DFT results

Within rev-vdW-DF2, Ga3AlB2N6 (space group Amm2) (at 2 GPa) is found to have a volume of 11.9 Å^3/atom.
Within PBEsol, rock-salt TiC (space group Fm-3m) (-2% [001] uniaxial strain) is found to have a volume of 9.8 Å^3/atom. Experimentally, unstrained TiC (Fm-3m) has a volume of 10.13 Å³/atom (diffraction).
Within optB88-vdW, Hf3ZrO8 (hafnium zirconium oxide) (space group Amm2) (+1.6% [100] uniaxial strain) is found to have a volume of 11.1 Å^3/atom.
Within LDA, IrNiGeSi (space group Pmc2_1) (+1.2% [001] uniaxial strain) is found to have a volume of 13.5 Å^3/atom.
Within MACE-MPA-0 (machine-learned potential), CaZn3Se4 (calcium zinc selenide) (space group Amm2) is found to have a volume of 27.9 Å^3/atom.
Ti3VSi3Ge (space group Pm) was studied in PET-OMat-S (machine-learned potential), where its volume equals 14.9 Å^3/atom.
Sc3GaAlN5 (scandium gallium aluminum nitride) (space group Cm) was studied in r²SCAN, where its volume equals 10.4 Å^3/atom.
Zn2AsI (space group P-6m2) (at 0.5 gigapascals) was studied in PET-OMat-S (machine-learned potential), where its volume equals 23.0 Å^3/atom.
Within PET-MAD-S 1.6 (machine-learned potential), ThPt2Si2 (thorium platinum silicide) (space group I4/mmm) is found to have a volume of 17.6 Å^3/atom.
TiTa2NbO8 (titanium tantalum niobium oxide) (space group Immm) (+3% [100] uniaxial strain) was studied in PET-OMat-S (machine-learned potential), where its volume equals 12.0 Å^3/atom.
Within LDA, Li6MgCl8 (space group Fm-3m) is found to have a volume of 16.5 Å^3/atom.
Within SevenNet-l3i5+D3(BJ) (machine-learned potential), Ba2HfZrO6 (barium hafnium zirconium oxide) (space group P4/mmm) is found to have a volume of 14.9 Å^3/atom.
Ga3Al2Sb5 (gallium aluminum antimonide) (space group I-4m2) was studied in PBE, where its volume equals 30.1 Å^3/atom.
AlZrCN (space group P4/mmm) (biaxially strained by +1.5% in the (001) plane) was studied in PET-OMAD-S (machine-learned potential), where its volume equals 11.3 Å^3/atom.
InGaAl2N4 (indium gallium aluminum nitride) (space group P-42m) (-2% [100] uniaxial strain) was studied in PBE, where its volume equals 12.1 Å^3/atom.
WTiO4 (tungsten titanium oxide) (space group Cmmm) was studied in PBE+U, where its volume equals 11.3 Å^3/atom.
CoRuNi2Ge4 (cobalt ruthenium nickel germanide) (space group Pm) (+1.2% [010] uniaxial strain) was studied in SevenNet-0 (machine-learned potential) (remark: doubtful: it relaxed to a cell whose proportions differ from the given one's by over 8%), where its volume equals 13.9 Å^3/atom.
Within PBEsol, BAl3As4 (space group Amm2) is found to have a volume of 20.5 Å^3/atom.
Ta5P6 (space group P63/mcm) was studied in PBEsol, where its volume equals 16.3 Å^3/atom.
Y2ScInN4 (space group R3m) (-4.5% biaxial strain in the (0001) plane) was studied in r²SCAN, where its volume equals 12.5 Å^3/atom.
Within GFN1-xTB (tight binding), Ir (at 15 gigapascals) is found to have a volume of 14.4 Å^3/atom. Experimentally, Ir (Fm-3m) at ambient pressure has a volume of 14.15 Å³/atom (diffraction).
intermetallic CoAgCu3 (space group I4mm) was studied in PBEsol, where its volume equals 12.3 Å^3/atom.
Within PW91, HgZnSe2 (mercury zinc selenide) (space group P3m1) (-1.2% [1-100] uniaxial strain) is found to have a volume of 27.3 Å^3/atom.
Ta2Mo2SeTe7 (space group Pm) was studied in r²SCAN+rVV10, where its volume equals 25.6 Å^3/atom.